Relaxed structures from a DFT study of interstitial Ar in MoSi2 (P6222)

They can include metastable forms and reference structures, such as a clean host or a free molecule. Learned potentials proposed many of the starting structures, and made any amorphous part.

A periodic cell (ArMo24Si48, charge +1, atomic moments summing to 0.7 μB), relaxed in r2SCAN with forces of up to 0.13 eV/Å left:
73
Lattice="0 -7.9397 -6.5772 0 -7.9397 6.5772 -9.1679 0 -6.5772" pbc="T T T"
Si -8.047 -8.603 -10.973
Mo -8.028 -9.925 -8.753
Si -5.716 -8.59 -8.762
Si -8.051 -7.306 -8.785
Mo -5.737 -5.935 -8.785
Si -8.125 -4.723 -8.712
Si -6.927 -13.211 -6.627
Mo -9.167 -11.914 -6.57
Si -6.879 -10.599 -6.58
Si -4.589 -9.219 -6.595
Mo -6.875 -7.926 -6.589
Mo -2.287 -7.932 -6.598
Si -9.153 -6.641 -6.585
Si -6.893 -5.274 -6.567
Si -4.571 -6.647 -6.547
Si -7.086 -2.692 -6.433
Mo -4.579 -4.194 -6.339
Si -5.699 -12.712 -4.562
Mo -1.075 -9.932 -4.464
Mo -8.013 -13.903 -4.409
Si -8.043 -11.252 -4.416
Si -3.397 -11.257 -4.424
Mo -5.741 -9.886 -4.437
Si -8.036 -8.585 -4.396
Si -3.428 -8.528 -4.449
Si -1.128 -7.295 -4.395
Si -5.712 -7.234 -4.433
Mo -8.046 -5.962 -4.379
Si -1.161 -4.632 -4.384
Si -3.404 -3.328 -4.355
Si -5.757 -15.236 -4.345
Mo -3.38 -5.997 -4.327
Si -5.808 -4.627 -4.32
Si -8.069 -3.334 -4.336
Mo -5.778 -1.988 -4.349
Si -6.175 -11.493 -2.67
Mo -3.225 -9.827 -2.428
Si -5.811 -8.404 -2.346
Si -3.477 -15.19 -2.151
Mo -1.147 -13.894 -2.196
Si -3.398 -12.565 -2.205
Si -1.141 -11.247 -2.204
Mo -8.056 -9.937 -2.185
Si -1.1 -8.586 -2.231
Si -8.095 -7.275 -2.191
Si -3.465 -7.306 -2.205
Mo -1.137 -5.964 -2.189
Mo -5.754 -5.909 -2.209
Si -8.026 -4.615 -2.192
Si -3.409 -4.622 -2.202
Si -5.771 -3.302 -2.175
Si -1.178 -3.325 -2.188
Mo -3.44 -1.988 -2.177
Ar -4.895 -10.406 -1.102
Si -4.555 -6.486 -0.083
Si -0.003 -14.572 0.006
Si -2.291 -13.23 0.005
Si -2.264 -10.62 0.006
Si -0.014 -9.228 -0.014
Mo -6.874 -7.915 -0.035
Mo -2.3 -7.931 0.019
Si -2.282 -5.267 -0.003
Mo -4.581 -3.953 -0.02
Mo -0.04 -4.004 0.012
Si -2.284 -2.672 -0.006
Si -0.027 -1.261 -0.026
Si -4.584 -8.753 0.479
Mo -1.135 -9.927 2.202
Si -1.102 -7.269 2.175
Mo -3.439 -5.951 2.18
Si -1.177 -4.621 2.2
Si -3.292 -8.546 2.367
Si -1.128 -8.584 4.377

A periodic cell (ArMo24Si48, charge -1, atomic moments summing to 0.8 μB), relaxed in r2SCAN with forces of up to 0.12 eV/Å left:
73
Lattice="0 -7.9397 -6.5772 0 -7.9397 6.5772 -9.1679 0 -6.5772" pbc="T T T"
Si -8.083 -8.54 -10.961
Si -6.104 -8.579 -9.026
Mo -8.075 -9.921 -8.772
Mo -5.806 -5.929 -8.835
Si -8.031 -4.589 -8.763
Si -8.118 -7.194 -8.722
Si -4.673 -7.885 -7.574
Si -9.139 -14.578 -6.551
Si -6.892 -13.154 -6.555
Mo -9.143 -11.856 -6.554
Si -6.865 -10.537 -6.554
Mo -2.193 -7.972 -6.591
Si -6.949 -5.188 -6.591
Si -6.889 -2.597 -6.578
Mo -4.586 -11.887 -6.517
Mo -7.004 -7.944 -6.533
Si -9.16 -6.619 -6.528
Si -4.351 -9.498 -6.206
Ar -4.473 -6.092 -6.135
Si -5.712 -15.172 -4.421
Mo -8.055 -13.857 -4.397
Si -5.777 -12.529 -4.361
Si -8.019 -11.225 -4.365
Mo -1.133 -9.894 -4.362
Si -8.065 -8.579 -4.357
Si -8.011 -3.288 -4.378
Si -3.443 -3.323 -4.372
Mo -5.764 -1.95 -4.387
Si -3.391 -11.244 -4.312
Mo -5.761 -9.955 -4.304
Si -3.387 -8.466 -4.265
Si -1.145 -7.234 -4.337
Mo -8.023 -5.904 -4.349
Si -1.136 -4.587 -4.317
Si -5.763 -4.521 -4.289
Si -5.795 -7.347 -4.232
Mo -3.323 -5.925 -4.061
Si -3.151 -15.152 -2.388
Mo -1.106 -13.85 -2.195
Si -5.806 -11.233 -2.18
Si -1.196 -11.223 -2.159
Mo -8.053 -9.881 -2.17
Mo -3.401 -9.875 -2.198
Si -1.137 -8.559 -2.156
Si -8.03 -7.251 -2.171
Si -7.973 -4.57 -2.174
Si -1.17 -3.275 -2.176
Mo -3.443 -1.956 -2.196
Si -3.446 -12.526 -2.147
Si -5.711 -8.575 -2.139
Si -3.453 -7.276 -2.081
Mo -5.753 -5.916 -2.124
Mo -1.098 -5.901 -2.084
Si -3.387 -4.549 -2.105
Si -5.742 -3.256 -2.142
Mo -4.626 -11.622 -0.065
Si -2.112 -13.117 0.025
Si -2.295 -10.537 0.04
Si -4.599 -9.189 -0.002
Si -0.012 -9.212 0.022
Mo -6.875 -7.909 0.03
Si -4.574 -6.616 0.02
Si -2.283 -5.226 0.042
Mo -0.001 -3.921 0.04
Si -2.215 -2.658 0.012
Si 0 -1.278 0.02
Mo -2.305 -7.912 0.059
Mo -1.147 -9.892 2.224
Si -3.474 -8.602 2.193
Si -1.101 -7.261 2.199
Mo -3.426 -5.906 2.177
Si -1.139 -4.565 2.221
Si -1.065 -8.589 4.402

A periodic cell (ArMo24Si48, charge -1, atomic moments summing to 0.8 μB), relaxed in r2SCAN with forces of up to 0.15 eV/Å left:
73
Lattice="0 -7.9397 -6.5772 0 -7.9397 6.5772 -9.1679 0 -6.5772" pbc="T T T"
Si -8.026 -8.571 -11.038
Mo -7.874 -9.911 -9.045
Si -8.014 -7.373 -8.855
Si -5.708 -8.612 -8.803
Mo -5.713 -5.96 -8.782
Si -7.975 -4.606 -8.82
Ar -9.106 -9.765 -7.061
Si -8.946 -6.344 -6.895
Si -6.904 -13.256 -6.599
Si -6.715 -10.684 -6.585
Si -4.57 -9.22 -6.589
Mo -2.291 -7.956 -6.567
Si -4.576 -6.636 -6.585
Si -6.806 -5.255 -6.578
Mo -9.165 -3.955 -6.591
Mo -4.596 -4.007 -6.586
Si -6.853 -2.686 -6.601
Mo -6.79 -7.895 -6.549
Mo -5.67 -2.01 -4.474
Si -5.723 -15.234 -4.398
Mo -7.982 -13.927 -4.351
Si -5.777 -12.561 -4.395
Si -8.045 -11.262 -4.423
Si -3.398 -11.281 -4.374
Mo -5.697 -9.939 -4.378
Mo -1.165 -9.933 -4.404
Si -3.444 -8.605 -4.376
Si -5.655 -7.256 -4.384
Si -1.133 -7.272 -4.412
Mo -8.025 -5.962 -4.368
Mo -3.463 -5.968 -4.381
Si -5.741 -4.63 -4.377
Si -1.213 -4.626 -4.369
Si -7.962 -3.359 -4.433
Si -3.447 -3.326 -4.378
Si -7.72 -8.612 -4.158
Si -1.221 -11.36 -2.257
Si -1.232 -8.475 -2.322
Si -3.498 -15.247 -2.18
Mo -1.198 -13.914 -2.176
Si -3.434 -12.58 -2.184
Si -5.735 -11.285 -2.195
Mo -8.012 -9.952 -2.168
Mo -3.453 -9.953 -2.197
Si -5.685 -8.59 -2.179
Si -3.504 -7.274 -2.191
Si -8.071 -7.247 -2.157
Mo -5.729 -5.955 -2.199
Mo -1.165 -5.902 -2.25
Si -8.016 -4.58 -2.178
Si -3.428 -4.622 -2.189
Si -5.724 -3.326 -2.238
Si -1.197 -3.316 -2.192
Mo -3.466 -1.996 -2.167
Si -0.01 -14.61 0.027
Si -2.328 -13.26 0.014
Si -2.363 -10.684 0.026
Si -4.585 -9.219 -0.029
Mo -6.889 -7.941 -0.026
Mo -2.414 -7.879 -0.027
Si -4.587 -6.633 -0.006
Si -2.305 -5.295 -0.018
Mo -4.564 -3.99 0.017
Si -2.288 -2.684 0.002
Si -0.009 -1.302 0.004
Mo -0.058 -12.195 0.084
Si -0.074 -8.028 0.987
Si -3.512 -8.645 2.169
Mo -3.482 -5.93 2.204
Si -1.152 -4.653 2.17
Mo -1.233 -9.932 2.258
Si -1.492 -7.264 2.433
Si -1.129 -8.619 4.433

A periodic cell (ArMo24Si48, charge +1, atomic moments summing to 0.8 μB), relaxed in r2SCAN with forces of up to 0.19 eV/Å left:
73
Lattice="0 -7.9397 -6.5772 0 -7.9397 6.5772 -9.1679 0 -6.5772" pbc="T T T"
Si -8.063 -8.616 -10.953
Mo -7.993 -9.929 -8.761
Si -5.708 -8.646 -8.692
Si -8 -7.261 -8.733
Mo -5.731 -5.944 -8.719
Si -7.976 -4.613 -8.749
Si -7.029 -13.119 -6.721
Si -9.154 -14.577 -6.617
Mo -4.584 -11.86 -6.552
Si -6.862 -10.602 -6.569
Si -4.619 -9.269 -6.631
Mo -2.277 -7.942 -6.592
Si -9.134 -6.656 -6.557
Si -4.568 -6.655 -6.558
Si -6.881 -5.259 -6.562
Mo -4.569 -3.961 -6.55
Mo -9.166 -3.947 -6.561
Si -6.865 -2.663 -6.56
Mo -6.845 -7.946 -6.548
Si -9.103 -9.277 -6.44
Si -3.545 -8.725 -4.571
Si -1.022 -7.247 -4.486
Mo -7.977 -13.894 -4.393
Si -8.013 -11.264 -4.363
Si -3.397 -11.282 -4.366
Mo -5.749 -9.933 -4.395
Mo -1.159 -9.888 -4.367
Mo -3.394 -5.952 -4.407
Mo -8.045 -5.928 -4.411
Si -5.769 -4.597 -4.411
Si -1.14 -4.591 -4.364
Si -8.016 -3.292 -4.403
Si -3.394 -3.296 -4.394
Mo -5.735 -1.978 -4.372
Si -5.756 -12.5 -4.29
Si -8 -8.576 -4.339
Si -5.686 -7.293 -4.324
Si -5.825 -15.363 -4.145
Si -2.667 -7.681 -2.8
Mo -5.932 -5.826 -2.299
Si -8.069 -4.574 -2.267
Si -3.463 -15.234 -2.19
Mo -1.153 -13.886 -2.194
Si -3.412 -12.566 -2.16
Si -1.192 -11.282 -2.185
Mo -3.444 -9.957 -2.199
Mo -8.003 -9.927 -2.169
Si -5.802 -8.702 -2.18
Si -8.054 -7.267 -2.198
Mo -1.055 -5.926 -2.208
Si -3.374 -4.527 -2.228
Si -5.759 -3.312 -2.215
Si -1.152 -3.32 -2.169
Mo -3.439 -1.971 -2.201
Si -5.741 -11.253 -2.145
Si -0.895 -8.713 -1.968
Ar -4.071 -6.888 -1.264
Si -2.287 -13.201 0.014
Mo -0.008 -11.902 0.017
Si -2.254 -10.602 0.021
Si -4.584 -9.267 0.021
Mo -6.903 -7.949 0.032
Si -2.259 -5.264 0.011
Si -2.278 -2.665 -0.003
Si -0.018 -1.305 -0.003
Mo -2.087 -8.069 0.113
Si -5.179 -6.279 0.613
Si -3.458 -8.573 2.162
Si -1.082 -7.293 2.215
Mo -3.445 -5.923 2.22
Si -1.149 -4.614 2.192
Mo -1.091 -9.956 2.263
Si -1.113 -8.585 4.39

A periodic cell (ArMo24Si48, charge -1, atomic moments summing to 0.8 μB), relaxed in r2SCAN with forces of up to 0.18 eV/Å left:
73
Lattice="0 -7.9397 -6.5772 0 -7.9397 6.5772 -9.1679 0 -6.5772" pbc="T T T"
Si -8.046 -8.584 -10.925
Mo -8.032 -9.883 -8.743
Si -5.694 -8.582 -8.704
Si -8.006 -7.253 -8.739
Mo -5.737 -5.925 -8.684
Si -7.956 -4.576 -8.743
Mo -4.619 -11.625 -6.663
Si -6.943 -13.128 -6.593
Si -6.872 -10.538 -6.57
Si -4.582 -9.19 -6.57
Si -9.134 -14.57 -6.52
Mo -9.154 -11.86 -6.524
Si -9.145 -9.221 -6.543
Mo -6.856 -7.916 -6.53
Mo -2.282 -7.919 -6.503
Si -9.12 -6.648 -6.541
Si -4.559 -6.621 -6.534
Si -6.875 -5.222 -6.542
Mo -9.125 -3.923 -6.543
Mo -4.569 -3.948 -6.505
Si -6.853 -2.605 -6.537
Si -9.163 -1.282 -6.545
Si -3.441 -11.279 -4.359
Si -7.995 -11.223 -4.367
Mo -5.739 -9.892 -4.375
Si -3.456 -8.616 -4.381
Si -8.061 -8.541 -4.364
Si -1.077 -7.268 -4.369
Si -5.701 -7.246 -4.388
Mo -8.034 -5.922 -4.387
Mo -3.408 -5.909 -4.385
Si -5.754 -4.596 -4.353
Si -8.002 -3.294 -4.351
Mo -7.995 -13.844 -4.346
Mo -1.131 -9.899 -4.34
Si -1.121 -4.565 -4.349
Si -3.377 -3.303 -4.302
Mo -5.739 -2.016 -4.296
Si -5.773 -15.296 -4.218
Si -5.762 -12.448 -4.248
Mo -3.3 -13.882 -4.016
Si -6.011 -8.623 -2.387
Si -3.121 -7.241 -2.391
Si -1.154 -11.221 -2.162
Mo -8.046 -9.92 -2.179
Mo -3.437 -9.889 -2.173
Si -1.04 -8.596 -2.16
Mo -5.794 -5.926 -2.238
Mo -1.079 -5.914 -2.198
Si -8.021 -4.598 -2.175
Si -5.797 -3.299 -2.182
Mo -3.381 -1.939 -2.185
Si -3.436 -15.232 -2.058
Mo -1.071 -13.848 -2.062
Si -3.364 -12.492 -2.079
Si -5.725 -11.204 -2.119
Si -8.08 -7.211 -2.137
Si -3.418 -4.596 -2.138
Si -1.174 -3.286 -2.148
Si -4.635 -7.772 -0.927
Si -2.205 -10.597 0.028
Mo -2.183 -7.964 -0.01
Si -2.079 -5.217 0.021
Si -2.262 -13.172 0.059
Mo -6.973 -7.953 0.057
Si -2.28 -2.616 0.055
Si -4.364 -9.487 0.348
Ar -4.474 -6.007 0.523
Mo -1.114 -9.892 2.224
Si -3.373 -8.476 2.314
Si -1.131 -7.238 2.257
Si -1.123 -4.597 2.271
Si -1.116 -8.562 4.433

A periodic cell (ArMo24Si48, charge -2), relaxed in r2SCAN with forces of up to 0.17 eV/Å left:
73
Lattice="0 -7.9397 -6.5772 0 -7.9397 6.5772 -9.1679 0 -6.5772" pbc="T T T"
Si -7.977 -8.572 -10.949
Mo -8.082 -5.999 -10.591
Mo -7.986 -9.937 -8.786
Si -5.698 -8.636 -8.72
Si -8.058 -7.366 -8.661
Mo -5.674 -5.973 -8.685
Si -7.98 -4.622 -8.644
Si -6.738 -11.941 -7.545
Si -4.573 -9.309 -6.564
Mo -2.297 -7.981 -6.563
Si -4.542 -6.683 -6.557
Si -6.859 -5.274 -6.551
Si -6.84 -2.702 -6.585
Mo -6.849 -7.945 -6.518
Si -9.156 -6.666 -6.533
Mo -9.132 -3.974 -6.524
Mo -4.571 -3.975 -6.547
Si -9.142 -1.335 -6.541
Si -7.15 -10.337 -6.203
Ar -7.016 -13.76 -6.128
Si -3.379 -11.258 -4.378
Mo -1.129 -9.938 -4.36
Si -3.427 -8.608 -4.374
Si -5.661 -7.306 -4.372
Mo -8.016 -5.982 -4.4
Mo -3.379 -5.982 -4.405
Si -5.731 -4.651 -4.415
Si -1.088 -4.69 -4.378
Si -3.344 -3.363 -4.391
Si -7.964 -3.296 -4.384
Mo -5.679 -1.994 -4.398
Si -5.687 -15.295 -4.276
Si -8.078 -11.387 -4.265
Mo -5.691 -9.878 -4.312
Si -8.049 -8.591 -4.317
Si -1.123 -7.309 -4.324
Si -5.651 -12.506 -4.248
Si -8.266 -4.687 -2.369
Si -5.36 -3.295 -2.45
Mo -5.656 -5.967 -2.269
Si -3.466 -15.264 -2.184
Mo -1.183 -13.924 -2.219
Si -3.427 -12.586 -2.184
Si -5.736 -11.258 -2.156
Si -1.226 -11.245 -2.202
Mo -8.048 -9.968 -2.2
Mo -3.406 -9.953 -2.189
Si -5.642 -8.598 -2.202
Si -1.112 -8.617 -2.186
Si -8.017 -7.309 -2.153
Si -3.414 -7.303 -2.194
Si -3.33 -4.707 -2.157
Si -1.137 -3.352 -2.176
Mo -3.364 -1.978 -2.207
Mo -1.176 -5.999 -2.08
Mo -0.129 -11.856 -0.08
Mo -6.802 -8.193 -0.093
Si -0.21 -14.596 0.015
Si -2.307 -13.174 0.012
Si -2.285 -10.613 0.003
Si -4.554 -9.291 -0.013
Si -0.071 -9.238 -0.008
Mo -2.275 -7.972 0.037
Si -4.5 -6.696 -0.027
Si -2.28 -5.276 0.036
Mo -4.41 -3.971 0.021
Si -2.248 -2.68 0.008
Mo -1.137 -9.941 2.207
Si -3.44 -8.603 2.19
Si -1.135 -7.332 2.212
Mo -3.425 -5.992 2.213
Si -1.173 -4.628 2.189
Si -1.086 -8.613 4.409

A periodic cell (ArMo24Si48, charge -4), relaxed in r2SCAN with forces of up to 0.15 eV/Å left:
73
Lattice="0 -7.9397 -6.5772 0 -7.9397 6.5772 -9.1679 0 -6.5772" pbc="T T T"
Si -8.03 -8.592 -10.955
Mo -8.089 -6.019 -10.691
Mo -8.086 -9.896 -8.822
Si -5.721 -8.684 -8.736
Si -8.061 -7.354 -8.697
Mo -5.7 -5.995 -8.698
Si -7.993 -4.636 -8.686
Si -6.663 -11.696 -7.796
Si -4.592 -9.326 -6.563
Mo -2.293 -7.992 -6.562
Si -4.55 -6.707 -6.563
Si -6.879 -5.286 -6.583
Mo -4.575 -3.987 -6.556
Si -6.847 -2.684 -6.575
Mo -6.849 -7.961 -6.509
Si -9.159 -6.677 -6.535
Mo -9.127 -3.98 -6.527
Si -9.156 -1.369 -6.548
Ar -7.039 -13.482 -6.307
Si -7.13 -10.367 -6.2
Si -5.764 -4.69 -4.475
Mo -1.152 -9.937 -4.364
Si -3.428 -8.625 -4.38
Si -5.652 -7.331 -4.378
Mo -8.031 -5.966 -4.422
Mo -3.375 -6.007 -4.426
Si -1.143 -4.67 -4.353
Si -3.338 -3.358 -4.406
Si -7.958 -3.315 -4.37
Mo -5.67 -1.988 -4.425
Si -5.712 -15.267 -4.335
Si -8.071 -11.369 -4.275
Si -3.369 -11.266 -4.336
Mo -5.7 -9.885 -4.297
Si -8.06 -8.577 -4.315
Si -1.151 -7.321 -4.325
Si -5.66 -12.524 -4.239
Si -5.138 -3.438 -2.6
Mo -5.613 -6.01 -2.314
Si -8.279 -4.673 -2.341
Si -3.48 -15.289 -2.161
Si -3.413 -12.593 -2.156
Si -1.216 -11.247 -2.167
Mo -8.041 -9.968 -2.197
Mo -3.409 -9.956 -2.17
Si -5.654 -8.601 -2.175
Si -1.129 -8.618 -2.173
Si -7.992 -7.289 -2.152
Si -3.439 -7.318 -2.196
Si -1.145 -3.34 -2.157
Mo -3.338 -1.985 -2.173
Mo -1.155 -13.931 -2.138
Si -5.746 -11.274 -2.145
Mo -1.164 -6 -2.102
Si -3.309 -4.767 -2.071
Si -0.125 -14.712 0.049
Si -2.296 -13.189 0.024
Mo -0.175 -11.798 0.02
Si -2.281 -10.602 0.023
Si -4.557 -9.267 0.004
Si -0.08 -9.244 0.004
Mo -6.837 -8.163 -0.033
Mo -2.282 -7.957 0.045
Si -4.516 -6.66 -0.01
Si -2.259 -2.701 0.032
Si -2.266 -5.283 0.081
Mo -4.374 -3.981 0.126
Mo -1.155 -9.91 2.249
Si -3.438 -8.583 2.219
Si -1.141 -7.32 2.249
Si -1.147 -4.635 2.219
Mo -3.393 -5.997 2.261
Si -1.071 -8.607 4.42

A periodic cell (ArMo24Si48, charge -1, atomic moments summing to 0.8 μB), relaxed in r2SCAN with forces of up to 0.13 eV/Å left:
73
Lattice="0 -7.9397 -6.5772 0 -7.9397 6.5772 -9.1679 0 -6.5772" pbc="T T T"
Si -7.984 -8.565 -10.954
Mo -8.108 -5.971 -10.623
Mo -7.993 -9.946 -8.776
Si -5.701 -8.635 -8.724
Si -8.062 -7.352 -8.679
Mo -5.686 -5.976 -8.698
Si -7.988 -4.615 -8.654
Si -6.762 -11.979 -7.553
Si -4.574 -9.299 -6.56
Mo -2.298 -7.981 -6.562
Si -4.546 -6.68 -6.561
Si -6.864 -5.278 -6.558
Mo -4.564 -3.978 -6.55
Si -6.84 -2.705 -6.588
Mo -6.854 -7.946 -6.525
Si -9.158 -6.663 -6.539
Mo -9.139 -3.98 -6.523
Si -9.144 -1.348 -6.542
Si -7.101 -10.335 -6.215
Ar -6.989 -13.776 -6.134
Si -3.377 -11.257 -4.366
Mo -1.127 -9.94 -4.361
Si -3.424 -8.606 -4.37
Si -5.665 -7.303 -4.371
Mo -8.013 -5.985 -4.403
Mo -3.387 -5.978 -4.409
Si -5.727 -4.656 -4.422
Si -3.357 -3.355 -4.39
Si -7.969 -3.29 -4.394
Mo -5.685 -1.994 -4.398
Si -5.683 -15.303 -4.281
Si -8.061 -11.372 -4.271
Mo -5.684 -9.877 -4.314
Si -8.047 -8.594 -4.32
Si -1.134 -7.307 -4.328
Si -1.121 -4.662 -4.348
Si -5.654 -12.497 -4.243
Si -8.283 -4.681 -2.391
Si -5.376 -3.294 -2.449
Mo -5.641 -5.96 -2.266
Si -3.471 -15.266 -2.183
Mo -1.173 -13.926 -2.208
Si -3.418 -12.586 -2.179
Si -5.731 -11.26 -2.151
Si -1.214 -11.247 -2.187
Mo -8.044 -9.965 -2.202
Mo -3.397 -9.956 -2.183
Si -5.636 -8.599 -2.196
Si -1.109 -8.618 -2.185
Si -8.007 -7.312 -2.161
Si -3.412 -7.301 -2.195
Si -3.338 -4.696 -2.156
Si -1.14 -3.341 -2.166
Mo -3.377 -1.979 -2.201
Mo -1.182 -5.992 -2.088
Mo -6.808 -8.203 -0.091
Si -0.179 -14.647 0.003
Si -2.3 -13.187 0.017
Mo -0.078 -11.861 -0.036
Si -2.276 -10.612 0.012
Si -4.552 -9.294 -0.012
Si -0.061 -9.233 0.002
Mo -2.27 -7.972 0.032
Si -4.494 -6.704 -0.023
Si -2.285 -5.274 0.039
Mo -4.443 -3.952 0.039
Si -2.26 -2.68 0.013
Mo -1.141 -9.939 2.207
Si -3.436 -8.605 2.191
Si -1.136 -7.329 2.211
Mo -3.424 -5.993 2.216
Si -1.176 -4.63 2.192
Si -1.085 -8.615 4.409

A periodic cell (ArMo54Si108), relaxed in r2SCAN:
163
Lattice="0 0 13.1544 13.7519 0 0 6.876 11.9095 0" pbc="T T T"
Si 13.586 1.241 0.028
Si 9.16 1.293 0.015
Si 6.883 2.68 0.02
Si 11.422 2.687 0.031
Mo 4.67 4.038 0.031
Mo 9.164 3.966 0.009
Si 6.876 5.282 0.003
Si 11.44 5.273 0.031
Si 4.598 6.632 0.008
Si 9.163 6.625 0.008
Mo 6.882 7.925 0.007
Mo 16.048 7.96 0.019
Si 13.755 9.241 0.01
Si 18.35 9.233 0.005
Si 6.903 10.568 0.023
Si 16.043 10.614 0.012
Mo 18.306 11.902 0.006
Si 15.865 5.557 0.325
Ar 2.24 2.107 0.518
Si 8.032 0.645 2.205
Mo 5.742 1.956 2.194
Mo 10.293 1.983 2.203
Si 8.001 3.308 2.207
Si 5.803 4.635 2.209
Si 10.315 4.616 2.219
Mo 8.031 5.953 2.206
Mo 12.59 5.958 2.22
Si 5.723 7.308 2.208
Si 10.293 7.278 2.209
Si 14.861 7.306 2.241
Si 8.056 8.596 2.195
Si 12.613 8.583 2.215
Si 17.226 8.618 2.213
Mo 10.345 9.871 2.233
Mo 14.898 9.919 2.201
Mo 19.478 9.92 2.2
Si 12.607 11.224 2.197
Si 8.02 11.305 2.182
Si 17.161 11.261 2.213
Si 3.531 0.52 2.258
Si 12.576 0.644 2.26
Si 12.551 3.32 2.256
Si 3.531 3.454 2.337
Si 14.868 4.566 2.298
Mo 17.218 6.022 2.264
Mo 14.712 2.04 2.458
Si 1.07 0.621 4.429
Si 5.711 0.636 4.384
Si 10.284 0.652 4.414
Mo 3.447 1.984 4.389
Mo 8.016 1.982 4.399
Si 5.749 3.313 4.39
Si 10.312 3.306 4.412
Si 8.007 4.619 4.396
Si 12.554 4.613 4.419
Si 3.422 4.658 4.437
Mo 10.303 5.948 4.404
Mo 5.748 5.962 4.401
Mo 14.887 5.968 4.414
Si 8.041 7.293 4.389
Si 12.621 7.291 4.404
Si 17.217 7.325 4.413
Si 5.715 8.598 4.393
Si 10.288 8.573 4.399
Si 14.873 8.6 4.409
Mo 8.013 9.92 4.391
Mo 12.615 9.919 4.408
Mo 17.182 9.932 4.398
Si 10.327 11.233 4.415
Si 19.476 11.241 4.412
Si 14.915 11.257 4.398
Mo 12.512 1.966 4.479
Si 14.893 3.343 4.473
Si 4.586 1.291 6.564
Si 9.156 1.288 6.591
Si 13.723 1.277 6.596
Si 2.287 2.652 6.569
Si 6.88 2.668 6.576
Si 11.424 2.666 6.601
Mo 4.584 3.969 6.58
Mo 9.157 3.967 6.594
Mo 13.744 3.972 6.605
Si 6.885 5.274 6.572
Si 11.444 5.269 6.592
Si 16.039 5.279 6.572
Si 9.163 6.639 6.582
Si 13.741 6.641 6.587
Si 4.6 6.658 6.569
Mo 6.878 7.943 6.582
Mo 11.457 7.929 6.585
Mo 16.038 7.946 6.582
Si 9.165 9.236 6.577
Si 13.752 9.239 6.585
Si 18.331 9.249 6.586
Si 6.871 10.597 6.592
Si 11.461 10.601 6.582
Si 16.037 10.606 6.59
Mo 9.161 11.9 6.583
Mo 13.75 11.899 6.579
Mo 18.315 11.887 6.612
Mo 1.141 1.959 8.746
Mo 5.759 1.97 8.747
Si 3.427 3.283 8.711
Si 5.791 4.606 8.737
Si 14.929 4.648 8.729
Mo 17.198 5.985 8.715
Si 3.477 0.624 8.757
Si 8.037 0.639 8.771
Si 12.612 0.616 8.777
Mo 10.3 1.977 8.787
Si 8.009 3.303 8.773
Si 12.545 3.319 8.755
Si 10.315 4.618 8.779
Mo 8.03 5.947 8.768
Mo 12.595 5.95 8.778
Si 5.717 7.314 8.758
Si 10.293 7.28 8.768
Si 14.875 7.293 8.774
Si 8.045 8.575 8.761
Si 12.626 8.58 8.761
Si 17.211 8.597 8.771
Mo 10.322 9.911 8.764
Mo 14.902 9.914 8.777
Mo 19.469 9.919 8.771
Si 12.599 11.241 8.761
Si 17.163 11.243 8.78
Si 7.995 11.254 8.783
Si 14.569 3.296 10.733
Si 3.744 4.672 10.696
Si 5.738 0.628 10.939
Mo 3.525 1.995 10.892
Mo 14.914 5.935 10.946
Mo 5.763 5.979 10.921
Si 12.631 7.291 10.942
Si 10.295 8.569 10.95
Mo 7.992 9.887 10.913
Mo 12.629 9.893 10.947
Si 10.376 11.216 10.929
Si 1.158 0.628 10.998
Si 10.266 0.622 10.968
Mo 8.024 1.974 10.975
Mo 12.557 1.962 10.955
Si 5.808 3.279 10.965
Si 10.312 3.307 10.971
Si 8.012 4.621 10.965
Si 12.507 4.651 10.978
Mo 10.307 5.948 10.969
Si 8.058 7.302 10.954
Si 17.209 7.287 10.962
Si 5.72 8.595 10.956
Si 14.881 8.578 10.963
Mo 17.184 9.912 10.978
Si 14.919 11.241 10.964
Si 19.509 11.24 10.98
Si 2.361 3.837 12.171
Si 4.662 1.214 13.12
Mo 13.689 4.036 13.144
Si 13.686 6.665 13.147
Si 9.186 9.197 13.136
Si 11.48 10.534 13.144
Mo 9.241 11.616 13.079
Mo 11.463 7.918 13.153
Mo 13.77 11.888 13.151
